Task: estimate the TPSS result for Hg4SeTe3 (R3m).
Answer: theoretical energy band gap 0.00 eV

Q: What does DFT (PBE) give for Zn2ScAl3O8 (R-3m)?
A: The theoretical energy band gap is 3.67 eV.

Task: estimate the PBE+D3(BJ) result for delafossite LaCuO2.
Answer: theoretical energy band gap 2.63 eV

As measured, unstrained KBr (Fm-3m) has a band gap of 7.6 eV.
Q: What does DFT (r2SCAN) give for KBr (Fm-3m) (on the lattice of RbBr)?
A: The theoretical energy band gap is 4.70 eV.

Task: estimate the vdW-DF-cx result for the calcium manganese selenide CaMnSe3 (I4/m) (remark: not the ground state).
Answer: theoretical energy band gap 0.00 eV

As measured, Al0.5In0.5N (alloy, wurtzite, P63mc) has an optical gap of 2.56 eV (film, sputtered on sapphire, degenerate n-type 10^20-10^21 cm-3, Burstein-Moss shifted).
Q: What does PW91 give for the indium aluminum nitride InAlN2 (I-42d)?
A: The theoretical energy band gap is 1.31 eV.

Q: What does PBE+D3 give for Al4P2AsSb (Cm) (-1.5% uniaxial strain along [010])?
A: The theoretical energy band gap is 0.69 eV.

In the lab, unstrained PbS (Fm-3m) shows a band gap of 0.41 eV (direct).
Q: What does GW (G0W0@PBE) give for lead sulfide (Fm-3m) (fixed PbSe cell)?
A: The theoretical energy band gap is 0.97 eV.

Experiment gives AlGaO3 (alloy, R-3c) a band gap of 6.45 eV (film, XPS energy-loss onset).
Task: estimate the PBE0@PBE result for the aluminum gallium oxide AlGaO3 (R3c).
Answer: theoretical energy band gap 6.05 eV

Task: estimate the PBE+D3(BJ) result for the lead calcium iodide Pb2CaI6 (P3m1).
Answer: theoretical energy band gap 2.34 eV

Task: estimate the DFT (LDA) result for tetranickel nitride (P-43m) (biaxially strained by -1% in the (001) plane).
Answer: theoretical energy band gap 0.00 eV

Task: estimate the r²SCAN+D3(BJ) result for a sheet of Bi4Sb2Te9.
Answer: theoretical energy band gap 1.07 eV